formula  space group  case  theory  remark  mean atomic volume [Å^3/atom]  measured
CaIr$_2$SiGe  I4mm, no. 107  -  DFT-HSE06  -  17.2  -
Rb$_2$LaBiTe$_4$  P2/m, no. 10  -  PET-OMAD-S (machine-learned potential)  -  38.9  -
AuInS2  R-3m  -  DFT-r2SCAN  -  23.8  -
Ir  I4/mmm, no. 139  -  GFN1-xTB (tight binding)  -  15.5  Ir (Fm-3m): volume = 14.15 Å³/atom (diffraction)
LiSb3O4Cl2  Amm2  +1% biaxial strain in the (100) plane  PBE0  -  16.8  -
CeCoSi3  Fmm2  -  DFT (LDA)  -  15.4  -
Y2N  I41/amd  -  DFT-PBEsol  -  20.0  -
Sc$_2$CH$_2$  P$\bar{3}$m1, no. 164  (0001) in-plane biaxial strain of -0.5%  DFT-r2SCAN  -  10.7  -
NiAs-type TiAs  P63/mmc  at 6 GPa  DFT (LDA)  -  16.0  -
MgHg$_3$S$_2$Te$_2$  Amm2, no. 38  -  DFT-HSE06  -  29.8  -
Ba$_2$CuAu  P6$_3$/mmc, no. 194  ε_[1$\bar{1}$00] = -1.5%, uniaxial  DFT (LDA)  doubtful: this method may have relaxed the cell to another structure than the given one  33.8  -
In$_4$BSb$_5$  Imm2, no. 44  -  DFT-r2SCAN  -  31.2  -
BaPdRhGe$_2$  I$\bar{4}$m2, no. 119  -  vdW-DF3-opt1  -  21.3  -
In$_4$CN$_2$O  I$\bar{4}$2m, no. 121  -  mBEEF  -  16.1  -
RhGaS  Pmn2$_1$, no. 31  -  DFT-PBEsol  -  15.8  -
InGaN$_2$  P$\bar{4}$m2, no. 115  (100) in-plane biaxial strain of +2%  GFN1-xTB (tight binding)  -  15.2  -